| Crystal | Symmetry | System | Method | Volume [Å³/atom] | observed |
|---|---|---|---|---|---|
| LaCu2Zn2B | P4/mmm, #123 | - | AM05 | 15.4 | - |
| Ti4C2GeCd | P-6m2, #187 | - | PBEsol | 13.8 | - |
| CaCu4P2 | R-3m, #166 | (0001) biaxial strain, ε = -0.5% | HISS | 14.9 | - |
| AlInGa4PAs5 | Pmm2 | - | r2SCAN | 23.2 | - |
| BaSrLaTaO6 | Cm, #8 | - | mBEEF | 15.7 | - |
| V5WC3 | P3m1, #156 | - | MACE-MPA-0 (machine-learned potential) | 11.2 | - |
| In3AlSe6 | R3, #146 | (0001) biaxial strain, ε = -0.75% | r²SCAN+SOC | 24.2 | - |
| InO | I4/mmm, #139 | - | r2SCAN | 18.3 | - |
| CoCu2In2 | P3m1, #156 | under 16 GPa pressure | PBEsol | 14.2 | - |
| MgCd2Zn2S5 | Imm2, #44 | - | PBEsol | 22.0 | - |
| CuAuSn | I4/mmm, #139 | uniaxial strain ε = +1.5% along [110] | r²SCAN+SOC | 18.1 | - |
| Pb4Cd2S3Se3 | C2/m, #12 | - | PBEsol | 25.0 | - |
| Ge2Nb2O7 | C2/m, #12 | - | MACE-MPA-0 (machine-learned potential) | 13.3 | - |
| AgReO4 | I-4, #82 | - | PBEsol | 29.8 | AgReO4 (I41/a): volume 14.18 Å³/atom (297 K, diffraction) |
| TiTaNb2 | Pmmm | - | MS-PBEl | 17.6 | - |
| Pb5SnS4Se2 | P-3m1, #164 | - | r2SCAN | 27.2 | - |